Calculated properties

Task: estimate the GGA-PBEsol result for the Nb-Mo compound Nb5Mo3 (P4/mmm) (at 4.5 GPa).
Answer: lowest optical phonon at the zone centre (negative if imaginary) 60.75 cm⁻¹

Q: What does HSEsol give for scheelite-type ScVO4?
A: The lowest optical phonon at the zone centre (negative if imaginary) is 187.5 cm⁻¹.

Task: estimate the r²SCAN result for the yttrium oxide YO2 (P-1).
Answer: lowest optical phonon at the zone centre (negative if imaginary) 72.82 cm⁻¹

Task: estimate the DFT-LDA result for the zirconium germanide ZrGe (Cmcm) (-1.5% biaxial strain in the (001) plane).
Answer: lowest optical phonon at the zone centre (negative if imaginary) 109.4 cm⁻¹

Task: estimate the HSE result for YCd2SbO6 (R3).
Answer: lowest optical phonon at the zone centre (negative if imaginary) 88.42 cm⁻¹

Experiment gives AlTaO4 (C2/m) a thermal conductivity of 3.9 W/(m K) (polycrystal, 94.5% dense, 298 K, laser flash with DSC heat capacity).
Task: estimate the GGA-PBEsol result for the aluminum tantalum oxide AlTaO4 (P2/c).
Answer: lowest optical phonon at the zone centre (negative if imaginary) 119.8 cm⁻¹, mean lattice thermal conductivity at 300 K 10.88 W/(m K) and mean lattice thermal conductivity at 300 K with a single isotope of each element 10.89 W/(m K)

Task: estimate the MACE-MPA-0 (machine-learned potential) result for the hafnium zirconium nickel silicide HfZrNiSi3 (Amm2).
Answer: lowest optical phonon at the zone centre (negative if imaginary) 93.68 cm⁻¹

Q: What does HSE give for the Ti-Ag compound TiAg (Pmma)?
A: The lowest optical phonon at the zone centre (negative if imaginary) is 87.06 cm⁻¹.